NbFr2OF5 (I4mm), -1.5% strain applied along the [100] axis by r2SCAN meta-GGA → calculated min. direct gap 5.041 eV
palladium silver oxide (PdAgO2) (Pmmm), -2% equibiaxial strain in (001) by BEEF-vdW (remark: without LO-TO splitting) → top zone-centre optical mode 503 cm⁻¹
magnesium ruthenium oxide (MgRuO4) (Pnc2), -0.8% equibiaxial strain in (001) by r2SCAN meta-GGA → min. optical phonon freq. at Γ (imag. as negative) 144.7 cm⁻¹
MgKPCl6 (P312) by PET-MAD-S 1.6 (machine-learned potential) → min. optical phonon freq. at Γ (imag. as negative) 32.41 cm⁻¹
Zr-Ti-Os compound ZrTi2Os3 (P-3m1) by r2SCAN meta-GGA → D(E) averaged from about 0.4 eV below to about 0.4 eV above E_F 0.199 states/eV per atom
Hf-Zn-Ga compound HfZn3Ga3 (R-3m), same cell size and shape as VZn3Ga3 by WC → D(E) averaged from about 0.2 eV below to about 0.2 eV above E_F 0.276 states/eV per atom
Zr-Sc-V compound ZrScV10 (C2/m) by GGA-PBEsol (remark: without LO-TO splitting) → top zone-centre optical mode 277 cm⁻¹
Mg-Hf-Zr-In compound MgHfZrIn (P2/m) by r2SCAN meta-GGA → average volume per atom 22 Å³ per atom
ReB2-type ruthenium diboride by r2SCAN meta-GGA (remark: without LO-TO splitting) → top zone-centre optical mode 701 cm⁻¹
Ta-Mo compound TaMo5 (P2/m), -2% strain applied along the [100] axis by CHGNet 0.3.0 (machine-learned potential) (remark: without LO-TO splitting) → top zone-centre optical mode 148 cm⁻¹
Lu-Cu-Sn compound LuCuSn (P63mc) by GGA-PBEsol → ρλ figure of merit for c-axis transport 95.96 10⁻¹⁶ Ω m²
Ti-Ir compound Ti2Ir (I4/mmm) by GGA-PBEsol → bulk elastic modulus 197 GPa
HfLiNi (I4mm) by GGA-PBEsol → single-crystal elastic constant C13 52.78 GPa, single-crystal elastic constant C33 103.3 GPa, single-crystal elastic constant C44 32.50 GPa, isotropically averaged Drude plasma energy 3.705 eV, basal-plane Drude plasma energy ħω_p 3.867 eV, ω_p ∥ c 3.356 eV
Pd2Te2I3Br (Pm) by r²SCAN+D3(BJ) → average volume per atom 30 Å³ per atom
lead hafnium oxide (Pb6HfO8) (Fm-3m) by SevenNet-0 (machine-learned potential) → average volume per atom 19 Å³ per atom
Ca2CdZnSe4 (Amm2) by r2SCAN meta-GGA → ΔH_f -1.3 eV per atom
hafnium niobium sulfide (HfNb3S6) (R-3) by LAK → average volume per atom 22 Å³ per atom
PdAg3N (Pm-3m) by DFT-LDA → ΔH_f 0.4 eV per atom
HfBaAs2O8 (C2/m) by DD-r²SCANH → calculated min. direct gap 8.030 eV
AlNb2MoW2 (C2/m) by PET-MAD-S 1.6 (machine-learned potential) → bulk elastic modulus 186 GPa
Lu2AgP2O (C2/m) by GGA-PBEsol → D(E) averaged from about 0.4 eV below to about 0.4 eV above E_F 0.085 states/eV per atom, Voigt–Reuss–Hill shear modulus 39.83 GPa, VRH Young's modulus 105.9 GPa, VRH Poisson's ratio 0.329, v_L (polycrystal) 4.240 km s⁻¹, shear sound speed (polycrystalline) 2.141 km s⁻¹
calcium zirconium nitride (CaZrN2) (R-3m) by PET-OMAD-S (machine-learned potential) → bulk elastic modulus 164 GPa
Ti2LuYN2O4 (C2) by GGA-PBEsol → ΔH_f -2.8 eV per atom
Cu2GeTe3 (copper germanium telluride) (Imm2) by PET-OMat-S (machine-learned potential) (remark: without LO-TO splitting) → top zone-centre optical mode 208 cm⁻¹
Ge2SSe3 (P-1) by r²SCAN+rVV10 → average volume per atom 23 Å³ per atom
ZnTiF6 (zinc hexafluorotitanate) (Fm-3m) by GGA-PBEsol → average volume per atom 15 Å³ per atom
Mn-Pt compound MnPt8 (I4/mmm) by GGA-PBEsol → ΔH_f -0.2 eV per atom
In4S2Te3Se (P1), -2% equibiaxial strain in (010) by GGA-PBEsol → energy relative to the unstrained structure 3.042 meV/atom, half-trace of the in-plane stress tensor (compression negative) -0.804 GPa
niobium aluminum carbide (Nb2AlC) (R-3m), +3% equibiaxial strain in (0001) by PET-MAD-S 1.6 (machine-learned potential) → min. optical phonon freq. at Γ (imag. as negative) 168.8 cm⁻¹
Si (silicon) (Ia-3), +3% [001] uniaxial strain, lateral dimensions fixed by SG4 (remark: doubtful: differences from other cells or methods may come from unequal k-meshes, smearings or other settings; without LO-TO splitting) → top zone-centre optical mode 453 cm⁻¹; vs measured: unstrained Si (diamond cubic, Fd-3m): highest zone-centre phonon = 520 cm⁻¹ (single crystal, micro-Raman)
Y3BiO4Se2 (Amm2) by r2SCAN meta-GGA → ΔH_f -2.8 eV per atom
Ga3B4P7 (I-4m2), -3% biaxial strain in the (100) plane by HSE06 hybrid DFT → calculated min. direct gap 0.456 eV, energy relative to the unstrained structure 27.51 meV/atom, half-trace of the in-plane stress tensor (compression negative) -10.21 GPa